Simulation summary

| Formula | Space group | Case | Theory | Remark | Result | measured |
|---|---|---|---|---|---|---|
| rock-salt InN | Fm-3m | -1.6% biaxial strain in the (001) plane | SevenNet-l3i5 (machine-learned potential) | - | lowest Γ-point phonon frequency excluding acoustic modes (imaginary reported as negative) 179.2 cm-1 | - |
| MgCdZnHgTe4 | Pmm2 | +2% uniaxial strain along [010] | r²SCAN | - | volume per atom 33.4 A^3/atom | - |
| ordered Hf0.25Ti1.75N2O | Imm2 | - | HSE06 | - | ρ 3.998 g cm⁻³; mean distance to the closest neighbouring atom 1.881 Å; a 5.342 Å; lattice parameter b 10.68 Å; cell parameter along the c axis 10.04 Å; mean distance d_avg of the 5 nearest atoms from the Ti site 1.961 Å | - |
| CaGe4O9 | C2 | - | evGW0@r²SCAN | - | theoretical band gap Eg 6.05 eV | - |
| Hf2 O7 V2 | C2/m | - | r²SCAN | - | average electron effective mass 1.50 m_0 | - |
| Fe2 Os1 P4 Ru1 | Pm | - | PBEsol | - | DOS near EF (about ±0.2 eV) 0.418 states/eV per atom; spin polarisation of the electronic states near the Fermi level -26.77 %; largest single-site spin moment (m_max) 0.193 μ_B | - |
| CoPt3 | Pm-3m | +0.75% uniaxial strain along [110] | r²SCAN | - | DOS near EF (about ±0.2 eV) 0.772 states/eV per atom; average vF 4.229 10⁵ m/s; spin polarisation of the electronic states near the Fermi level -12.30 %; largest single-site spin moment (m_max) 2.275 μ_B; strain energy -66.05 meV atom⁻¹; uniaxial stress (tension positive) 0.890 GPa | unstrained CoPt3 (Cu3Au type, Pm-3m): ordered moment = 1.64 μB (for Co, atomically ordered) |
| ordered Hg0.25Zn0.75Se0.75Te0.25 | R3m | - | r²SCAN | - | average electron effective mass 0.07 m_0 | - |
| Ge2 Li1 P3 | Cm | - | LDA | - | DOS near EF (about ±0.4 eV) 0.171 states/eV per atom; energy per atom referenced to the Imm2 atomic arrangement 60.06 meV atom⁻¹ | - |
| Al3 Ni3 Ru2 Si2 | Amm2 | +3% biaxial strain in the (001) plane | LDA | - | DOS near EF (about ±0.2 eV) 0.351 states/eV per atom | - |
| Ag2 Cd1 S1 Se3 Sn1 | Amm2 | - | PBEsol+D3(BJ) | - | DOS near EF (about ±0.4 eV) 0.326 states/eV per atom | - |
| Bi2 P1 Ti6 | P-62m | - | revTPSS | - | volume per atom 17.8 A^3/atom | - |
| ordered MnAl1.5Ga1.5 | C222 | +1.2% biaxial strain in the (001) plane | r²SCAN | - | DOS near EF (about ±0.2 eV) 0.391 states/eV per atom; spin polarisation of the electronic states near the Fermi level 22.82 %; largest single-site spin moment (m_max) 2.569 μ_B | - |
| Cd1 P1 Sb1 | C2 | - | RPA@r²SCAN | - | enthalpy of formation -0.03 eV per atom | - |
| ordered PtS1.25Te0.75 | Pm | +3% shear strain between [100] and [010] | r²SCAN+D3(BJ) | - | mean distance to the closest neighbouring atom 2.461 Å; minimum first-shell distance around Te 2.614 Å; longest Te–neighbour distance in the first coordination sphere 2.647 Å | - |
| Ba1 In2 Ir1 | Cmcm | - | r²SCAN | - | longest In–neighbour distance in the first coordination sphere 3.131 Å | - |
| MnAl6Si2 | P-62m | - | HISS | - | elastic stiffness c33 144.2 GPa; elastic stiffness c44 78.06 GPa; VRH Poisson's ratio 0.243; vL (polycrystal) 7.804 km s⁻¹; S-wave velocity of the polycrystalline material 4.546 km s⁻¹; Debye temperature derived from elastic moduli 609.3 K | - |
| Bi1 Te1 U1 | P4/nmm | +1% biaxial strain in the (001) plane | PBEsol+SOC | - | total magnetic moment per atom 0.74 μB/atom | unstrained Bi1 Te1 U1 (P4/nmm): saturation moment per atom = 0.7333 μB (single crystal, along c, 2 K, VSM magnetisation against field) |
| C10H14O4Pt | P-1 | at 2 GPa | HSE06+D3(BJ) | - | average electron effective mass 2.24 m_0 | - |
| Ge1 Si5 | R32 | - | r²SCAN | - | arithmetic mean of the Voigt and Reuss shear moduli 66.73 GPa; Hill-averaged Young's modulus 161.6 GPa; elastic stiffness c11 193.4 GPa; elastic stiffness c12 50.54 GPa; elastic stiffness c13 32.56 GPa | - |
| Br2 I2 Pb1 Rb2 | I4/mmm | - | PBEsol | doubtful | average electronic part of the relative permittivity 4.214; n_avg (long-wavelength limit, mean over directions) 2.053 | - |
| Co1 Ga1 Ir1 Zn1 | F-43m | - | PBEsol | - | bulk modulus K 219 GPa | - |
| Al4S4BrClI2 | P1 | - | HSE06+D3 | - | theoretical Eg (direct) 2.828 eV | - |
| La1 Lu1 O3 | Pnma | - | r²SCAN+D4 | - | theoretical Eg (direct) 4.807 eV | optical gap = 5.6 eV (at an unstated temperature, on a single crystal) |